formula	symmetry	case	theory	remark	result	experiment
tetragonal Sn6Pb2TeSe7	I4/mmm, No. 139	-	DFT-r2SCAN	-	D_calc 6.550 g/cm³; nearest-neighbor distance averaged over all atoms 3.005 angstrom; length of lattice vector a 6.125 angstrom; lattice constant c 24.42 angstrom; mean distance d_avg of the 6 nearest atoms from the Pb site 3.078 angstrom	-
trigonal Ni-Ag-Sn compound NiAg2Sn3	P3m1, No. 156	-	DFT-r2SCAN	-	V/N 21.1 Å³ per atom	-
Hf5Fe4Ga	P4/mmm	-	DFT-HSE06	doubtful	DOS spin polarization near EF 38.75 %	-
NiCoSi	P4/nmm	-	vdW-DF-C09	-	magnetization M 0.00 μ_B/atom	-
Hf7AlC2N2	Pmm2	+3% biaxial strain in the (001) plane, other dimensions held	r2SCAN-L	-	mean density of states in a window of roughly ±0.4 eV centred on EF 0.499 states/eV per atom	-
tetragonal Sc-Co-Zn compound Sc3Co2Zn	P4/mmm, No. 123	-	DFT-PBEsol	not the ground state; doubtful	compression modulus 109 GPa	-
MnFe3PtNi	Pmm2	at 7.5 GPa	rev-vdW-DF2	doubtful	magnetization M 0.89 μ_B/atom	-
tetragonal YIn2AlAs4 (yttrium indium aluminum arsenide)	I4/mmm, No. 139	-	DFT-PBEsol	-	mean density of states in a window of roughly ±0.2 eV centred on EF 0.386 states/eV per atom	-
MgB2GeN4	I-42m	-	DFT-r2SCAN	-	C33 479.2 GPa; C44 177.7 GPa; Poisson's ratio (Voigt–Reuss–Hill average) 0.248; longitudinal wave speed cL in a polycrystal 10.34 km/s; vt (polycrystal) 5.982 km/s; Debye temperature ΘD from the average sound velocity 969.3 K	-
cubic Rh-Pt compound RhPt3	Pm-3m, No. 221	-	HISS	-	V/N 14.6 Å³ per atom	-
cubic Ta-Co compound Ta7Co	Pm-3, No. 200	+1.5% (001) biaxial strain	PBEsol+DMFT	-	largest local d moment surviving at long times in the paramagnet 0.211 Bohr magnetons; max. instantaneous d moment 1.559 Bohr magnetons; effective mass enhancement 1.068	-
tetragonal Pt-Ag compound PtAg3	I4/mmm, No. 139	in the PtZn3 lattice	DFT-HSE06	-	mean density of states in a window of roughly ±0.2 eV centred on EF 0.221 states/eV per atom; avg. Fermi velocity vF 11.75 10⁵ m/s; G_Hill 62.63 GPa; VRH Young's modulus 175.4 GPa; C11 343.9 GPa; C12 321.2 GPa	-
monoclinic C4H3Cl2NS	P21/c, No. 14	-	r2SCAN+D3(BJ)	-	V/N 14.3 Å³ per atom	volume = 15.05 Å³/atom (293 K, diffraction)
TaVSi6C8	Pm	-	DFT-PBEsol	-	reflectivity R(λ = 589 nm) 31.37 %; index of refraction at 589 nm 3.360; k at 589 nm 0.758; index of refraction at 193 nm 3.092; k at 193 nm 1.779	-
KLaZrSnO6	I-4	-2% biaxial strain in the (110) plane	DFT-PBEsol	-	theoretical minimum direct energy gap 4.038 eV	-
orthorhombic Y4GeBiSe2	Imma, No. 74	-2% (001) biaxial strain	DFT-r2SCAN	-	mean density of states in a window of roughly ±0.4 eV centred on EF 0.262 states/eV per atom; strain energy 12.74 meV/atom; mean in-plane normal stress in the tension-positive convention -3.995 GPa	-